Computed values

According to DFT-r2SCAN, RuBe2 (space group #194) has a density of 6.95 g/cm³, an energy above competing phases of 90 meV/atom, a cohesive energy of 4.97 eV/atom and a states at Fermi level of 0.60 per eV per atom. At the r²SCAN, for the best-conducting or the mean polarisation level, Zr5Sn4 (space group #193) (remark: above a zero of ε1 at 1.38 eV that is too damped to count) shows an energy of the lowest plasmon for the best-conducting or the mean polarisation of 16.23 eV. According to DFT-r2SCAN, the (211) surface of Nb8V (space group I4/mmm) has a surface energy of 2.44 J/m². At the DFT-r2SCAN level, Pd3Te (space group I-4) shows a mean ε2 of the transitions between bands from 800 to 2500 nm of 47.8, a mean absorption of a small sphere in water from 700 to 1350 nm of 5.3 μm² per μm³ and a mean absorption of a small sphere in water from 400 to 700 nm of 18.1 μm² per μm³. At the DFT-r2SCAN level, Y7Rh3 (10-11) (space group #186) shows a surface energy of 1.13 J/m². According to r²SCAN+rVV10, Y2GeI2 (0001) (space group #166) has a surface energy of 0.11 J/m². According to DFT-r2SCAN, Heusler TmAg2In has a formation energy of -0.40 eV per atom. At the r²SCAN+rVV10 level, HgCdSeS (space group #160) shows a magnetic moment of 0.00 μB per atom. At the DFT-r2SCAN level, the (107) surface of MoSi2-type Hf2Cu (space group I4/mmm) shows a work function of 3.89 eV. At the r²SCAN+rVV10 level, Al2SiTe (space group #33) shows a density of 3.32 g/cm³ and a cohesive energy of 3.87 eV/atom. According to r²SCAN+rVV10, AsS2 (space group #4) has a density of 3.39 g/cm³, an energy above competing phases of 18 meV/atom and a cohesive energy of 3.20 eV/atom. According to r²SCAN, for the best-conducting or the mean polarisation, La4GeAsTe2 (space group #166) (remark: above a zero of ε1 at 0.79 eV that is too damped to count) has an energy of the lowest plasmon for the best-conducting or the mean polarisation of 10.39 eV. According to G₀W₀@r²SCAN (with r²SCAN's spin-orbit coupling added), wulfenite (PbMoO4) (space group I41/a) has a calculated least direct gap by G0W0 with spin-orbit coupling of 4.37 eV and a calculated excess of the least direct gap over the band gap by G0W0 with spin-orbit coupling of 0.12 eV. At the DD-RSH-CAM level, magnesium aluminate (space group #74) shows a calculated band gap of 8.73 eV. At the Boltzmann equation in r²SCAN+U level, Cu2Fe2Ge4O13 (space group #11) shows a share of the lattice thermal conductivity that is tunnelling between modes at 300 K by the Boltzmann equation in r2SCAN+U of 17.88 % and a mean width of the phonons, as a share of their frequency, at 300 K by the Boltzmann equation in r2SCAN+U of 2.29 %. According to rev-vdW-DF2, Ba2PdGa (space group R3m) has a volume of 37.1 Å³ per atom. At the DFT-r2SCAN level, Na5Ag2Tl5 (space group #166) shows a calculated band gap of 0.00 eV. According to an optimally tuned hybrid (PBE-based, with a spin-orbit correction), Ga2Ge2O7 (space group #14) has a calculated excess of the least direct gap over the band gap, by the optimally tuned hybrid of 0.00 eV. At the Eliashberg theory (on r²SCAN's linear response, with PBEsol's spin-orbit correction) level, Zr2TaC2 (space group #15) shows a Sommerfeld coefficient γ in r2SCAN, with any correction for spin-orbit coupling of 5.07 mJ/(mol K²), a superconducting temperature by anisotropic Eliashberg theory in r2SCAN, with any correction for spin-orbit coupling of 0.2 K, an electron-phonon coupling λ of 0.34, a superconducting temperature by isotropic Eliashberg theory of 0.1 K, a London penetration depth without defects in r2SCAN, with any correction for spin-orbit coupling of 64 nm and a coherence length without defects in r2SCAN, with any correction for spin-orbit coupling of 4336 nm. When Mn2VAl (Fm-3m) is measured, the ordered moment is 1.5 μB (for Mn, give or take 0.3, by neutron diffraction) and the saturation moment per atom is 0.455 μB (L2_1). At the DFT-r2SCAN level, Mn2VAl (space group #225) shows a largest atomic moment of 3.29 μB, a magnetisation of 0.88 T and a size of the spin polarisation at Fermi level of 12 %. At the Boltzmann equation in r²SCAN level, Al2SiS (space group #122) shows a share of the lattice thermal conductivity that is tunnelling between modes at 300 K by the Boltzmann equation in r2SCAN of 1.30 %, a ratio of the lattice thermal conductivity in r2SCAN at 300 K in the best direction to that in the worst of 1.02, a lattice thermal conductivity in r2SCAN at 300 K in the worst direction of 23.68 W/(m K), a mean width of the phonons, as a share of their frequency, in r2SCAN at 300 K of 0.9 % and a mean lattice thermal conductivity at 300 K by the Boltzmann equation in r2SCAN of 23.98 W/(m K). At the DFT-r2SCAN level, MgZn2(AsO4)2 (space group #14) shows a lattice thermal conductivity along a at 300 K by the Boltzmann equation in r2SCAN of 2.68 W/(m K), a lattice thermal conductivity along b at 300 K by the Boltzmann equation in r2SCAN of 1.75 W/(m K), a lattice thermal conductivity along c at 300 K by the Boltzmann equation in r2SCAN of 2.11 W/(m K), a free path beyond which half of the heat is carried at 300 K by the Boltzmann equation in r2SCAN of 15.2 nm, a mean lattice thermal conductivity with one isotope of each element at 300 K by the Boltzmann equation in r2SCAN of 2.15 W/(m K) and a share of the heat-carrying phonons' scattering that is by four-phonon collisions at 300 K by the Boltzmann equation in r2SCAN of 15.7 %. According to Boltzmann equation in r²SCAN, with Sc's mass set to 175, pseudobrookite Sc2TiO5 (temperature: 300, mass of: Sc, mass: 175.0) has a mean lattice thermal conductivity at 300 K by the Boltzmann equation in r2SCAN, with one element's mass changed of 8.06 W/(m K), a lattice thermal conductivity in its best direction at 300 K by the Boltzmann equation in r2SCAN, with one element's mass changed of 9.02 W/(m K), a lattice thermal conductivity in its worst direction at 300 K by the Boltzmann equation in r2SCAN, with one element's mass changed of 6.31 W/(m K), a ratio of the best direction's lattice thermal conductivity to the worst's at 300 K by the Boltzmann equation in r2SCAN, with one element's mass changed of 1.43, a mean lattice thermal conductivity with one isotope of each element at 300 K by the Boltzmann equation in r2SCAN, with one element's mass changed of 8.07 W/(m K) and a mean width of the phonons, as a share of their frequency, at 300 K by the Boltzmann equation in r2SCAN, with one element's mass changed of 2.69 %. At the DFT-r2SCAN level, BaPdGe (space group P213) shows a resistivity at 300 K of a square wire 8 nm wide in r2SCAN, with any correction for spin-orbit coupling of 99.8 μΩ cm, a Drude lifetime of the electrons at 300 K of 22.0 fs, a phonon-limited resistivity at 77 K by Ziman's formula in r2SCAN, with any correction for spin-orbit coupling of 9.35 μΩ cm, a plasma energy in r2SCAN of 2.14 eV, a rise of the phonon-limited resistivity with temperature at 300 K in r2SCAN, with any correction for spin-orbit coupling of 0.350 % per K and a ratio of the highest to the lowest resistivity by direction in r2SCAN, with any correction for spin-orbit coupling of 1.00. At the Boltzmann equation in r²SCAN, with Zn's mass set to 6.9 level, LiNbO3-type zinc metastannate (temperature: 300, mass of: Zn, mass: 6.9) shows a share of the lattice thermal conductivity that is tunnelling between modes at 300 K by the Boltzmann equation in r2SCAN, with one element's mass changed of 2.93 %, a share of the heat-carrying phonons' scattering that is by four-phonon collisions at 300 K by the Boltzmann equation in r2SCAN, with one element's mass changed of 9.0 %, a free path beyond which half of the heat is carried at 300 K by the Boltzmann equation in r2SCAN, with one element's mass changed of 64.0 nm, a lattice thermal conductivity along a at 300 K by the Boltzmann equation in r2SCAN, with one element's mass changed of 11.54 W/(m K), a lattice thermal conductivity along b at 300 K by the Boltzmann equation in r2SCAN, with one element's mass changed of 11.54 W/(m K) and a lattice thermal conductivity along c at 300 K by the Boltzmann equation in r2SCAN, with one element's mass changed of 12.82 W/(m K). At the Boltzmann equation in PET-OMat, on a structure that the potential relaxed and DFT didn't level, ZnNiMnO4 (space group Imma) (temperature: 300) shows a mean lattice thermal conductivity at 300 K by the Boltzmann equation in a learned potential of 17.82 W/(m K), a lattice thermal conductivity in its best direction at 300 K by the Boltzmann equation in a learned potential of 20.68 W/(m K), a lattice thermal conductivity in its worst direction at 300 K by the Boltzmann equation in a learned potential of 14.88 W/(m K), a ratio of the best direction's lattice thermal conductivity to the worst's at 300 K by the Boltzmann equation in a learned potential of 1.39, a mean lattice thermal conductivity with one isotope of each element at 300 K by the Boltzmann equation in a learned potential of 18.22 W/(m K) and a mean width of the phonons, as a share of their frequency, at 300 K by the Boltzmann equation in a learned potential of 1.08 %. According to a search for other structures (r²SCAN, from learned potentials' guesses), HfGe (space group #62) has a height above the crystal of the lowest other structure that a search finds of 22 meV per atom. Measurements on Ba3Fe3NbSi2O14 (P321) find an ordered moment of 4.04 μB (for Fe, 1.5 K, neutron powder diffraction). According to r²SCAN+U, langasite Ba3Fe3NbSi2O14 (remark: the magnetic order is undecided) has a largest atomic moment of 3.81 μB, a magnetisation of 0.17 T and a lead of parallel spins over the best other order of -21 meV per magnetic atom. At the DFT-r2SCAN level, Fe2Pt (1 0 3) (space group #139) shows a surface energy of 1.87 J/m². At the r²SCAN+rVV10 level, NdNi2Si2 (space group #139) shows a density of 6.82 g/cm³, an energy above competing phases of -52 meV/atom and a states at Fermi level of 0.61 per eV per atom. At the DFT-r2SCAN level, FeCo2 (space group P4/mmm) shows a width of the hyperbolic range of photon energy of 0.00 eV, a chroma C* of 3, a lightness L* of 76, a redness a* of 3, a yellowness b* of -1 and a least plasma energy over polarisations of 6.99 eV. At the r²SCAN+U level, Co3(C2O4)(SeO3)2 (space group #12) shows a shear modulus of 29 GPa and a Young's modulus of 76 GPa.